DFT results

We ran GGA-PBE on a neutral O interstitial in MoN [P63/mmc] (32-atom cell) and found that its electronic density of states near the Fermi level (within about 0.4 eV) is 0.416 states/eV per atom.
When Ta substituting for Ti (site 3 of 3) in VTi3Si4 [Pmmm] (1 in 12) is calculated with GGA-PBEsol, the electronic density of states near the Fermi level (within about 0.4 eV) is 0.638 states/eV per atom.
When the (100) LaScTe surface [P4/nmm] (11.1 Å thick film) is calculated with r²SCAN, the E_surf is 0.87 J m⁻².
We ran LDA on the (11-20) In4NAs3 surface [R3m] (6.1 Å thick film) and found that its IP is 5.10 eV.
We ran LDA on the (11-20) ScAlN2 surface [P3m1] (5.0 Å thick film) and found that its electron affinity (EA) is 2.88 eV.
We ran GGA-PBE on the (11-20) surface of Sn4GeSeTe4 [R3m] (8.8 Å film) and found that its E_surf is 0.19 J m⁻².
We ran GGA-PBE on the (100) titanium(IV) oxide-II surface [Pbcn] (9.2 Å thick film) and found that its electron affinity (EA) is 5.39 eV. Experimentally, TiO2 (phase not stated) has an electron affinity of 4 eV.
We ran r²SCAN on the (11-20) surface of Sn2GeSeTe2 [P3m1] (8.5 Å film) and found that its average nearest-neighbour interatomic distance is 2.772 angstrom, its height difference between the highest and lowest nuclei in the film is 6.596 angstrom and its shortest nearest-neighbor distance is 2.601 angstrom.
We ran GGA-PBE on BaSiN2 [Cmce] and found that its atomic volume is 15.8 Å³ per atom. As measured, it has a volume of 15.09 Å³/atom (150 K, diffraction).
We ran GGA-PBEsol on the (11-20) Ga2AlPSb2 surface [P3m1] (6.3 Å thick film) and found that its IP is 4.98 eV.
We ran r²SCAN on Ta2NbSi6 [C222] and found that its electronic density of states near the Fermi level (within about 0.2 eV) is 0.344 states/eV per atom.
When the (0001) surface of 4H-Ag [P63/mmc] (16.3 Å film) is calculated with r2SCAN+D3(BJ) (remark: doubtful: it includes the strain energy of another functional's geometry), the E_surf is 1.28 J m⁻². In the lab, Ag (Fm-3m) shows a mean surface energy of 1.14 J/m² (crystal-vapor).
We ran optB88-vdW on cubic CaTiO3 [Pm-3m] and found that its VRH shear modulus G is 108.9 GPa, its polycrystalline Young's modulus (Hill) is 272.8 GPa, its c11 is 353.7 GPa, its c12 is 99.42 GPa, its c44 is 98.13 GPa and its isotropic Poisson ratio (VRH) is 0.253. Measurements on CaTiO3 (Pnma) find a shear modulus of 105.5 GPa (polycrystal, pulse-echo ultrasonics). Measurements on CaTiO3 (perovskite, Pnma) find a Poisson's ratio of 0.25.
We ran HSE06@PBE on the (010) AlB2N3 surface [Cc] (4.0 Å thick film) and found that its electron affinity (EA) is 2.84 eV.
When a sheet of PtSTe [P3m1] (1 layer) is calculated with PBE+D3(BJ), the formation energy is -0.16 eV atom⁻¹.
We ran GGA-PBEsol on titanium orthosilicate [C2] and found that its VRH shear modulus G is 14.22 GPa, its polycrystalline Young's modulus (Hill) is 31.07 GPa, its isotropic Poisson ratio (VRH) is 0.092, its longitudinal sound speed in the polycrystalline material is 3.848 km s⁻¹, its polycrystalline transverse sound velocity is 2.579 km s⁻¹ and its Debye temperature from elastic constants is 319.4 K.
When a 2D form of tungsten sulfide selenide [P-3m1] (3L) is calculated with PBE+D3(BJ), the average nearest-neighbour interatomic distance is 2.453 angstrom, the thickness excluding van der Waals radii is 15.75 angstrom and the mean spacing of neighbouring layers is 6.246 angstrom.
We ran PET-OMAD-S+D3(BJ) (machine-learned potential) on the neutral point defect V_S (site 3 of 3) in CdZn3S3Se [Cm] ((001) biaxial strain ε = +1.6% (indexed on the ordered crystal's axes), 32 atoms per cell, elemental reference states) and found that its ΔEf is 3.65 eV.
We ran SevenNet-0 (machine-learned potential) on In substituting for Cd in CdPbSSe [R3m] (1 in 7) and found that its energy of substitution is -0.11 eV.
When a 2D form of WMoTe4 [Pmma] (1 layer thick) is calculated with rev-vdW-DF2, the formation energy is -0.07 eV atom⁻¹.
When a (010) film of SrCl2 (about 13 Å thick) is calculated with GGA-PBE, the IP is 7.71 eV.
We ran r2SCAN+D3(BJ) on a 2D form of gallium monotelluride [R3m] (2L) (remark: doubtful) and found that its electron affinity (EA) is 3.95 eV.
When a neutral Al-on-In antisite in In2GaAlO6 [P-6m2] (30-atom cell, from the pure elements) is calculated with SevenNet-0 (machine-learned potential), the ΔEf is -2.94 eV.
When the (110) zincblende gallium monophosphide surface [F-43m] (9.6 Å thick film) is calculated with PW91, the E_surf is 0.76 J m⁻². When it is measured, the surface energy is 1.9 J/m² (zinc-blende, (110) face).